r2SCAN meta-GGA run on monoclinic Sr2TaNbO7 (space group Cm, #8), -3% (001) biaxial strain finished: volume per atom = 17.5 Å3/atom
PET-MAD-S 1.6 (machine-learned potential) run on tetragonal HfSiO4 (hafnium orthosilicate) (space group I41/amd, #141) finished: volume per atom = 10.8 Å3/atom; vs measured: volume 10.73 Å³/atom (diffraction)
WC run on NbZn2Ag (space group P4/mmm) finished: volume per atom = 15.4 Å3/atom
DFT (PBEsol) run on cubic perovskite CsHgF3 (space group Pm-3m, #221) finished: volume per atom = 19.2 Å3/atom; vs measured: volume 19.09 Å³/atom (diffraction)